Calculated properties

monoclinic PtTe$_4$Ti (P2/m, no. 10); rev-vdW-DF2; density of states within about 0.2 eV of the Fermi level 0.647 states/eV per atom
AgPdSn (F-43m); DFT-PBEsol; density of states within about 0.2 eV of the Fermi level 0.427 states/eV per atom; mean Fermi velocity 10.33 10⁵ m/s; shear modulus (Hill average) 8.75 GPa; Young's modulus (Hill average) 25.56 GPa; elastic constant C11 118.3 GPa; elastic constant C12 100.6 GPa
Cu2AgAsTe3S (Cm, no. 8); PBEsol+D3(BJ); density of states within about 0.2 eV of the Fermi level 0.214 states/eV per atom
Nb2Mo2CN3 (P3m1); optB88-vdW; density of states within about 0.2 eV of the Fermi level 0.427 states/eV per atom
cubic Cd$_2$Pb (Fm-3m, no. 225); DFT (r2SCAN); density of states within about 0.2 eV of the Fermi level 0.293 states/eV per atom; mean Fermi velocity 10.05 10⁵ m/s
trigonal MoO$_6$V$_2$ (P-31m, no. 162); DFT (r2SCAN); density of states within about 0.2 eV of the Fermi level 0.271 states/eV per atom; spin polarisation near the Fermi level 100 %; largest spin moment on one atom 1.461 μB
half-Heusler MnNiSb (F-43m, no. 216), +1.5% biaxial strain in the (001) plane; DFT-PBEsol; density of states within about 0.2 eV of the Fermi level 0.247 states/eV per atom; mean Fermi velocity 8.087 10⁵ m/s; spin polarisation near the Fermi level 95.25 %; largest spin moment on one atom 3.632 μB; energy relative to the unstrained cell 4.218 meV/atom; mean in-plane stress, positive in tension 2.771 GPa; vs experiment: unstrained MnNiSb (F-43m): ordered moment 3.85 μB (for Mn, XMCD sum rules)
Ag7Cu3 (C2/m); r2SCAN+D3(BJ)-ATM; density of states within about 0.2 eV of the Fermi level 0.259 states/eV per atom
Sr2IrPtGa4 (Amm2), -1.5% biaxial strain in the (001) plane; DFT-PBEsol; density of states within about 0.2 eV of the Fermi level 0.474 states/eV per atom; energy relative to the unstrained cell 4.794 meV/atom; mean in-plane stress, positive in tension -2.299 GPa
tetragonal CoGa$_4$Sc$_5$ (P4/mmm, no. 123); vdW-DF2; density of states within about 0.2 eV of the Fermi level 0.431 states/eV per atom; spin polarisation near the Fermi level 9.63 %; largest spin moment on one atom 0.862 μB
Sc3RuIr2Pb3 (P-62m); DFT (r2SCAN) (remark: doubtful); density of states within about 0.2 eV of the Fermi level 0.442 states/eV per atom
hexagonal BaHgSi (P6$_3$/mmc, no. 194); DFT (r2SCAN); density of states within about 0.2 eV of the Fermi level 0.231 states/eV per atom; shear modulus (Hill average) 30.53 GPa; Young's modulus (Hill average) 75.07 GPa; elastic constant C11 99.37 GPa; elastic constant C12 23.54 GPa; elastic constant C13 27.94 GPa
Pd3In4 (R-3m); optB88-vdW; density of states within about 0.2 eV of the Fermi level 0.409 states/eV per atom
GdPd3B (Pm-3m); PBEsol+SOC; density of states within about 0.2 eV of the Fermi level 0.778 states/eV per atom
orthorhombic Se$_6$TlU$_2$ (Immm, no. 71), +3.6% biaxial strain in the (001) plane, other dimensions held; DFT (LDA); density of states within about 0.2 eV of the Fermi level 1.865 states/eV per atom; spin polarisation near the Fermi level 93.03 %; largest spin moment on one atom 1.717 μB
cubic BaCoZn$_3$ (Pm-3m, no. 221); rev-vdW-DF2+U+SOC; density of states within about 0.2 eV of the Fermi level 0.502 states/eV per atom